How well do first-principles methods describe La4Ge3 (I-43d)?

Lattice constant a. Calculations give 9.395 Å with DFT (r2SCAN). Measurements give 9.356 Å, 9.354 Å (powder X-ray diffraction) and 9.356 Å (Th3P4 type).